Simulation summary

Na2AgAuPb2Se4 in P-1 / GGA-PBEsol / enthalpy of formation: -0.50 eV atom⁻¹
BaFeCoP2 in I-4m2 / PET-OMat-S (machine-learned potential) / enthalpy of formation: -0.86 eV atom⁻¹
Sc4Al2As5Se in P1 / GGA-PBEsol / enthalpy of formation: -1.02 eV atom⁻¹
CaAg3Ga3 in P21/m / OFR2 (remark: doubtful: it includes the strain energy of another functional's geometry) / enthalpy of formation: -0.23 eV atom⁻¹
Hf3ZrNi4Ge4 in Pm / GGA-PBEsol / enthalpy of formation: -0.83 eV atom⁻¹
Sr2ScBiO6 in R-3 / r²SCAN / enthalpy of formation: -2.70 eV atom⁻¹
InSb5Te9 in P31m / rev-vdW-DF2 / enthalpy of formation: -0.14 eV atom⁻¹
SnAu in Pm-3m / r²SCAN / enthalpy of formation: 0.08 eV atom⁻¹ [expt.: SnAu (NiAs type, P63/mmc): formation enthalpy -30.1 kJ/mol (298 K)]
Bi2Te2Se in Cm / optB86b-vdW / enthalpy of formation: -0.26 eV atom⁻¹ [expt.: Bi2Te2Se (R-3m): formation enthalpy -102 kJ/mol (at 298 K, by electromotive force measurements)]
FeCo3Ni2 in C2/m / HSE (remark: doubtful: it includes the strain energy of another functional's geometry) / enthalpy of formation: -0.09 eV atom⁻¹
V3C2 in P4/mbm / HSE / enthalpy of formation: -0.52 eV atom⁻¹
MnCo5Zn2 in I4/mmm / SevenNet-l3i5 (machine-learned potential) / enthalpy of formation: 0.04 eV atom⁻¹
Mg2CdS2Se in Cmc21 / MACE-MPA-0 (machine-learned potential) / enthalpy of formation: -1.13 eV atom⁻¹
MgHgSe2 in Pmn21 / PET-OMAD-S (machine-learned potential) / enthalpy of formation: -0.70 eV atom⁻¹
V2TaNb2C5 in C2/m / PET-OMat-S (machine-learned potential) / enthalpy of formation: -0.49 eV atom⁻¹
IrPt in P4/nmm / SevenNet-0 (machine-learned potential) / enthalpy of formation: 0.02 eV atom⁻¹
Hf3Zr2S5Se5 in Cm, sheet, 1 layer / LDA (remark: doubtful: it includes the strain energy of another functional's geometry) / enthalpy of formation: -1.52 eV atom⁻¹
WMo2STe3Se2 in Cm / r2SCAN+rVV10 / enthalpy of formation: -0.50 eV atom⁻¹
CsAuS2 in P4/mbm / PET-MAD-S 1.6 (machine-learned potential) / enthalpy of formation: -0.73 eV atom⁻¹
HfZrSeSTe2 in C2/m / r2SCAN+D3(BJ) / enthalpy of formation: -1.33 eV atom⁻¹
Ga7Te10 in R32 / optB86b-vdW (remark: doubtful: it includes the strain energy of another functional's geometry) / enthalpy of formation: -0.29 eV atom⁻¹ [expt.: formation enthalpy -958 kJ/mol (relying on a tabulated enthalpy of Ga₂Te₃, at 298 K, by the electromotive force method)]
TaMo6 in I4/mmm / MS-PBEl (remark: doubtful: it includes the strain energy of another functional's geometry) / enthalpy of formation: -0.08 eV atom⁻¹
AlSiO3 in P-31m / HSE / enthalpy of formation: -2.86 eV atom⁻¹
Ba2Pb2Ta3NbO12 in I4mm / r²SCAN / enthalpy of formation: -2.71 eV atom⁻¹
Cs2IrCl4IBr in I4mm / SCAN+rVV10 (remark: doubtful: it includes the strain energy of another functional's geometry) / enthalpy of formation: -1.39 eV atom⁻¹
CsTl4I5 in Immm / GAM (remark: doubtful: it includes the strain energy of another functional's geometry) / enthalpy of formation: -0.99 eV atom⁻¹
SrCaMg4Ag8 in P4/mmm / GGA-PBEsol / enthalpy of formation: -0.24 eV atom⁻¹
WNi12Zn3 in P4/mmm / GGA-PBEsol / enthalpy of formation: -0.15 eV atom⁻¹
SrMg2AuGa in I4mm / PET-OMAD-S (machine-learned potential) / enthalpy of formation: -0.47 eV atom⁻¹
CdSn5O6 in Pm, sheet, 1 layer / rev-vdW-DF2 / enthalpy of formation: -1.25 eV atom⁻¹
RbNa2TaSe4 in I-42m / r²SCAN / enthalpy of formation: -1.23 eV atom⁻¹
Ni8Al in I4/mmm / optPBE-vdW (remark: doubtful: it includes the strain energy of another functional's geometry) / enthalpy of formation: -0.16 eV atom⁻¹